Simulation summary

Experiment gives Cr2O4Zn (Fd-3m) a density of 5.29 g/cm³ (298 K).
Task: estimate the HSE06 hybrid DFT result for spinel Cr2O4Zn.
Answer: calculated Eg (direct) 4.59 eV, mass per unit volume 5.38 g/cm^3 and ΔE vs. competing phases -85 meV atom⁻¹

Task: estimate the r2SCAN meta-GGA result for BaPdS2 (space group Cmcm, #63).
Answer: first-stage gravimetric sulfur release capacity 5.9 %

Q: What does r2SCAN+rVV10 give for BaO12Sc2Se4 (space group P-1, #2)?
A: The modulus of rigidity (G) is 24 GPa and the E-modulus is 62 GPa.

Task: estimate the PBEsol+DMFT at 600 K with a fixed double counting result for HfMn4Zr (space group P6_3mc, #186).
Answer: magnetic-ion character at the poorer band edge in DMFT, set to 0 if gapless or if a wide band determines the gap 0.00 %

When Si2Ti (Fddd) is measured, the volume is 14.14 Å³/atom (diffraction).
Task: estimate the revTPSS result for C49-Si2Ti.
Answer: average volume per atom 13.9 A^3/atom

Q: What does r2SCAN meta-GGA give for AsGaOSr (space group P6_3mc, #186)?
A: The average volume per atom is 20.7 A^3/atom.

Q: What does r2SCAN meta-GGA give for Bi3FeO6 (space group Cmc2_1, #36)?
A: The maximal altermagnetic spin-splitting energy is 0.15 eV, the average altermagnetic spin splitting is 0.027 eV and the energy gain of the most stable altermagnetic configuration over the lowest non-altermagnetic one is 0.6 meV per magnetic atom.

Task: estimate the r2SCAN meta-GGA result for KSbO3-type Bi3Ir3O11 (remark: the magnetic order is undecided).
Answer: magnetic moment 0.00 μB per atom

Task: estimate the PBEsol+DMFT at 300 K with a fixed double counting, paramagnetic result for B4MnZr (space group Pbam, #55) (double counting: fixed, bands: pbesol, kelvin: 300).
Answer: DMFT gap in the paramagnetic phase 0.0 eV, m*/m_band (DMFT) 1.50, DMFT-calculated electronic heat capacity coefficient per f.u. 7.4 mJ/(mol K²), max. long-lived local moment mz (DMFT, PM phase) 0.30 Bohr magnetons and max. local √⟨m_z²⟩ (DMFT) 1.93 Bohr magnetons

Task: estimate the r2SCAN meta-GGA result for CuNi3O6 (space group P1).
Answer: E_form -0.95 eV per atom

Task: estimate the r2SCAN meta-GGA result for Fe5Ga3Ge2 (space group P4/mmm).
Answer: mass per unit volume 7.83 g/cm^3, ΔE vs. competing phases 176 meV atom⁻¹, cohesive energy of the solid 3.88 eV per atom and DOS at the Fermi level 0.40 per eV per atom

Task: estimate the HSE06 hybrid DFT result for stannite CuGaSe4Zn2.
Answer: average volume per atom 22.7 A^3/atom

Task: estimate the HSE06 hybrid DFT result for Cu2Se2Sr (space group P-3m1, #164).
Answer: calculated electronic band gap 1.67 eV

Task: estimate the r2SCAN meta-GGA result for the (110) surface of tetragonal Fe2B (space group I4/mcm).
Answer: E_surf 3.05 J/m2

Q: What does r2SCAN meta-GGA give for Ba2F2Te (space group I4/mmm, #139)?
A: The average volume per atom is 26.9 A^3/atom.

Q: What does r2SCAN+rVV10 give for the (001) surface of LiBeAs (space group P4/nmm)?
A: The E_surf is 0.49 J/m2.

Q: What does HSE06 hybrid DFT give for Er3S6Sc (space group P2_1/m, #11)?
A: The mass per unit volume is 5.70 g/cm^3 and the ΔE vs. competing phases is 18 meV atom⁻¹.

Q: What does r2SCAN meta-GGA give for a (100)-oriented surface of MnNiSi2 (space group P2_1, #4)?
A: The E_surf is 1.67 J/m2.

Q: What does r2SCAN meta-GGA give for rocksaline MgMoN2?
A: The mass per unit volume is 6.38 g/cm^3, the ΔE vs. competing phases is -217 meV atom⁻¹ and the cohesive energy of the solid is 5.30 eV per atom.

Q: What does derived from the RPA on the spins' coupling (on r2SCAN+U's orbitals) give for Li8Mn5O10 (space group P1, #1)?
A: The RPA stabilisation of the most favourable antiparallel state with respect to the ferromagnet is 27 meV per magnetic atom.

Q: What does r2SCAN+rVV10 give for BaS4Sn3 (space group R-3m, #166)?
A: The modulus of rigidity (G) is 29 GPa and the E-modulus is 75 GPa.

Task: estimate the BEEF-vdW result for Ag2BeS4Si (space group I-4, #82) (compare: mixture).
Answer: formation energy calculated with the BEEF-vdW functional -0.557 eV per atom, formation energy uncertainty from the BEEF-vdW ensemble 0.099 eV per atom, ensemble spread of the energy of decomposition into competing phases 26 meV atom⁻¹ and proportion of ensemble members predicting it to be more stable than the competing-phase mixture 30 %

Task: estimate the r2SCAN meta-GGA result for Fe7N2Sn (space group P4/mmm, #123).
Answer: mass per unit volume 7.74 g/cm^3, ΔE vs. competing phases 94 meV atom⁻¹, cohesive energy of the solid 4.53 eV per atom and DOS at the Fermi level 0.46 per eV per atom

Q: What does r2SCAN meta-GGA give for Ti8O13 (space group C2/m) (remark: the magnetic order is undecided)?
A: The maximum on-site magnetic moment is 0.26 Bohr magnetons, the magnetization is 0.07 T, the magnitude of the spin polarisation of the Fermi-level density of states is 28 % and the E(lowest non-FM order) − E(FM) is -1 meV per magnetic atom.